tetragonal silver monoxide(001) slab, 11.5-Å-thick slab
functional: DFT-PBEsol
electron affinity (EA): 5.64 eV

ordered PdGe0.5Si0.5(100) slab in No. 31, 5.2-Å-thick slab
functional: DFT-PBEsol
avg. NN distance r_NN: 2.408 angstrom
film thickness measured between the outermost atomic centers: 3.397 angstrom
shortest nearest-neighbor distance: 2.369 angstrom

SnPtSe4 in C2/m, sheet, 1 layer
functional: DFT-PBE
theoretical E_g^dir: 1.342 eV

Au in Fm-3m, (001) surface, 14.6 Å film
functional: DFT-PBE
avg. NN distance r_NN: 2.943 angstrom
film thickness measured between the outermost atomic centers: 12.50 angstrom
shortest nearest-neighbor distance: 2.936 angstrom

wurtzite gallium(III) phosphide
functional: DFT-PBE
theoretical E_g^dir: 1.286 eV
experiment: GaP (P63mc): band gap 2.19 eV (nanostructure, film, 10 K, photoluminescence excitation)

Cu2InAlO4 in C2/m, neutral H interstitial, under -0.5% of biaxial strain in the (001) plane (on the ordered crystal's own axes), 32-atom cell
functional: DFT-PBEsol
theoretical largest E_g near the Fermi energy: 0.505 eV
theoretical highest occupied to lowest unoccupied eigenvalue gap: 0.000 eV

ordered MoSe1.5Te0.5 in No. 8, two-dimensional crystal, 1-layer
functional: DFT-PBE
theoretical E_g^dir: 1.400 eV
experiment: MoSe1.5Te0.5 (alloy, P63/mmc): optical gap 1.42 eV (1 layer, photoluminescence peak)

CdZnNCl(11-20) slab in No. 160, 3.5-Å-thick slab
functional: PBE+D3
IP: 5.33 eV

SnSiO4 in Pmn21, (100) surface, 4.4 Å film
functional: DFT-PBEsol
surface energy per unit area: 1.76 J/m2

PdNi5(001) slab in No. 10, 6.1-Å-thick slab
functional: DFT-PBEsol
electron work function: 5.16 eV

Cs2NaBr3 in No. 164
functional: DFT-PBEsol
V/N: 38.9 Å^3/atom

CsRb6Na5O12 in No. 25
functional: WC
conduction-band effective mass: 2.45 mₑ

fcc Ir in Fm-3m
functional: optB88-vdW
V/N: 14.7 Å^3/atom
experiment: volume 14.15 Å³/atom (diffraction)

Co2As (dicobalt arsenide) in No. 62
functional: DFT-PBEsol
V/N: 11.4 Å^3/atom
experiment: Co2As (P-62m): volume 12.40 Å³/atom (diffraction)

ordered Sc0.5In0.5N in No. 166, C substitutional on N (C_N), substitution level 1/14
functional: DFT-PBEsol
lattice parameter along the a axis: 3.264 angstrom
c-axis length: 15.57 angstrom
avg. dopant–NN distance (6 neighbors): 2.290 angstrom
lattice volume change on a per-atom basis: 0.782 %

ordered Ga0.5Al0.5P(100) slab in No. 115, 13.6-Å-thick slab
functional: DFT-PBE
avg. NN distance r_NN: 2.363 angstrom
film thickness measured between the outermost atomic centers: 12.10 angstrom
shortest nearest-neighbor distance: 2.333 angstrom